First-principles data

PBE predicts that Ag2S6TiW (space group R3, no. 146) (on the lattice of Ag2HfWS6) has a hole effective mass (harmonic mean over directions) of 0.983 m0.

MACE-MPA-0 (machine-learned potential) gives germanium dioxide (GeO2) (space group Pccn, no. 56) a V/N of 17 Å³ per atom. In the lab, GeO2 (P42/mnm) shows a volume of 9.26 Å³/atom (diffraction).

PBEsol predicts that low kalsilite (AlKO4Si) (-2% biaxial strain in the (0001) plane) has a min. optical phonon freq. at Γ (imag. as negative) of 64.66 1/cm, a mean electronic dielectric constant ε∞ of 2.512, a polarization-averaged long-wavelength refractive index of 1.585 and a refractive index difference ne − no of 0.003. Experiment gives unstrained AlKO4Si (kalsilite, P63) a refractive index of 1.542 (at 589 nm) and a size of the birefringence of 0.005 (at 589 nm).

r²SCAN predicts that tantalum pentoxide (Ta2O5) (space group Cm, no. 8) (+1.5% shear strain between [010] and [001]) has an effective mass of electrons of 2.33 m0.

LDA gives RhCu3Al8 (space group C2) (-1.2% biaxial strain in the (001) plane) a maximum first-shell bond length around aluminum of 3.285 Å and a lattice strain perpendicular to the (001) planes of 1.750 %.

MACE-MPA-0 (machine-learned potential) predicts that CrH2Sc (space group Pmmm, no. 47) (+2% uniaxial strain along [001], other dimensions held) (remark: without LO-TO splitting) has a highest Γ-point phonon frequency of 1317 1/cm.

PBEsol predicts that GaInN3Sc (space group Imm2, no. 44) (-1.2% biaxial strain in the (001) plane) has a maximum first-shell bond length around gallium of 1.983 Å and a lattice strain perpendicular to the (001) planes of 1.546 %.

PBEsol predicts that AlCu2Ni (space group R-3m, no. 166) (+0.75% uniaxial strain along [0001]) has a length of lattice vector a of 2.603 Å, a unit cell dimension c of 24.53 Å, a crystal density of 7.366 g cm⁻³, an average nearest-neighbor distance of 2.516 Å, a shortest bond length from Cu to its first coordination sphere of 2.495 Å and a maximum first-shell bond length around copper of 2.603 Å.